Al2Mg2Se5 (No. 5) was studied in r2SCAN+rVV10, where its shear modulus μ equals 19 GPa and its Young's modulus equals 51 GPa.

Heusler Pd2TiSn (Fm-3m) was studied in r²SCAN, where its average volume per atom equals 17 Å3/atom.

The (010) surface of CaRu2B2 (Fddd) was studied in r²SCAN, where its vacuum work function equals 4.0 eV.

Within LDA, Pt7Ti6Ge3As4 (No. 146) (compare: mixture) is found to have a theoretical LDA band gap of 0.82 eV.

Measurements on WB (I41/amd) find a volume of 10.27 Å³/atom (diffraction). α-tungsten monoboride was studied in revTPSS, where its average volume per atom equals 10 Å3/atom.

Within r²SCAN, Cu2Ni9V3 (No. 65) is found to have a magnetization M of 0.0 μB per atom.

EuZn7Ni8C32N32 (No. 23) was studied in HSE, where its theoretical electronic band gap equals 1.8 eV.

Within HSE, Ni3O4 (No. 65) is found to have a theoretical Eg (direct) of 2.53 eV, a ρ_calc of 5.77 g/cm³ and a ΔE vs. competing phases of 66 meV per atom.

PtNd3Cl3 (No. 214) was studied in r2SCAN+rVV10, where its ΔHf equals -2.0 eV/atom.

Experiment gives Ca2Fe2O5 (Pnma) a Curie-Weiss temperature of -615 K. Within HSE06 fit to orders, dicalcium ferrite (Ca2Fe2O5) (No. 166) (transition: Néel) is found to have a Curie-Weiss temperature from HSE06 energy mapping of -643 K.

Within r2SCAN+U+rVV10, copper(II) hydrogen sulfate (Cu(HSO4)2) (No. 14) is found to have an average volume per atom of 11 Å3/atom.

Within r2SCAN+rVV10, olivine-type SnMg2Se4 is found to have a ρ_calc of 4.60 g/cm³, a ΔE vs. competing phases of 10 meV per atom and a cohesive energy of 3.57 eV/atom.

Within r2SCAN+rVV10, Bi9Lu6PbTe24 (No. 160) is found to have an average volume per atom of 34 Å3/atom.

As measured, SeO2 (P42/mbc) has a formation enthalpy of -225 kJ/mol (298 K). Within r2SCAN+rVV10, selenium dioxide (SeO2) (No. 4) is found to have a ΔHf of -0.7 eV/atom.

PbCr2Sn3O8(PO4)4 (P1) was studied in HSE, where its theoretical electronic band gap equals 3.6 eV.

Within r²SCAN, Au7Cu11Si2 (No. 8) is found to have an average volume per atom of 14 Å3/atom.

Within r2SCAN+rVV10, Sc12CsAs6Te9 (No. 189) is found to have a ρ_calc of 4.74 g/cm³, a ΔE vs. competing phases of 65 meV per atom, a cohesive energy of 4.78 eV/atom and a DOS(EF) of 0.15 per eV per atom.

The (100) surface of PbZn(BO3)2 (P21/c) was studied in HSE06, as a correction to r2SCAN+rVV10, where its HSE06 ionisation potential (IP) equals 8.43 eV and its depth of the HSE06 conduction band edge below the vacuum level at the most stable surface equals 5.91 eV.

InCa3P3 (No. 62) was studied in r²SCAN, where its bulk elastic modulus equals 52 GPa.

KLa4Te5 (R-3m) was studied in r2SCAN+rVV10, where its ρ_calc equals 5.78 g/cm³, its ΔE vs. competing phases equals 5 meV per atom, its cohesive energy equals 4.83 eV/atom and its DOS(EF) equals 0.51 per eV per atom.

Within r²SCAN, Nb2Mo2O11 (P-1) is found to have a ρ_calc of 4.34 g/cm³, a ΔE vs. competing phases of 11 meV per atom and a cohesive energy of 6.14 eV/atom.

Within an optimally tuned hybrid (PBE-based), RuZrTe (No. 216) is found to have an optimally tuned short-range exact-exchange fraction of 4.4 % and a spread of the WF selected for tuning of 5.01 Å².

Within r2SCAN+U, mercuric chromate (HgCrO4) (No. 14) is found to have an average volume per atom of 14 Å3/atom.

Within r²SCAN, SrRh3O6 (C2/m) is found to have a shear modulus μ of 45 GPa and a Young's modulus of 118 GPa.